DFT results

EuCd2P2 (P-3m1) by HSE06+D3 → volume 22.2 Å³/atom
K4Si23 clathrate by rVV10 → volume 20.7 Å³/atom; vs lab value: volume = 20.24 Å³/atom (diffraction)